Formula	Symmetry	System	experiment	Theory	Remark	Result
trigonal ordered Na0.5Li0.5VO2	P-3m1	on the lattice of NaLiNb2O4	-	PBE	-	elastic constant C33 199.6 GPa; elastic constant C44 42.26 GPa; Poisson's ratio (Hill average) 0.167; longitudinal speed of sound in a polycrystal 6.620 km/s; transverse speed of sound in a polycrystal 4.184 km/s; elastic Debye temperature 627.2 K
orthorhombic Ta5NbC6	Pmmm	-3% biaxial strain in the (001) plane	-	PBE	-	computed band gap 0.0 eV
trigonal MnZnSe2	P3m1	-	-	PBE	-	largest spin moment on one atom 4.744 μB
Cd2Zn	P63/mmc	at 6 GPa	-	PBE	-	density of states within about 0.2 eV of the Fermi level 0.320 states/eV per atom
monoclinic Sc3Ga2AlN6	Cm	at 8 GPa	-	PBE	doubtful	mean electron mass 0.74 electron masses
orthorhombic TiCr6Sn6	Cmmm	-	-	PBE	-	net moment 0.0 μB per atom
trigonal GeSi5C6	P3m1	at 4 GPa	-	PBE	-	volume 11 Å³ per atom
tetragonal ordered SrHf0.5Ti0.5O3	I4/m	-	-	r2SCAN	doubtful: it includes the strain energy of another functional's geometry	energy of formation -3.6 eV per atom
trigonal Se	P3221	+1.6% biaxial strain in the (0001) plane	unstrained Se (trigonal, P3121): highest zone-centre phonon = 29.5 meV, or 238 cm⁻¹ (A1 mode, Raman)	PET-MAD-S 1.6+D3(BJ) (machine-learned potential)	doubtful: it relaxed to a cell whose proportions differ from the given one's by over 8%; without LO-TO splitting	top optical phonon 224 cm⁻¹
In4AlP4As	Imm2	-	-	LDA	-	lowest optical phonon at the zone centre (negative if imaginary) 47.99 cm⁻¹
orthorhombic TiTaGe2Si2	F222	+3% shear strain between [010] and [001]	-	r2SCAN	-	mean distance to the nearest neighbour 2.563 Å; shortest distance from Ge to its first shell of neighbours 2.543 Å; longest distance from Ge to its first shell of neighbours 2.878 Å
trigonal Cs3As5O9	P31m	-	volume = 21.95 Å³/atom (diffraction)	r2SCAN	-	volume 23 Å³ per atom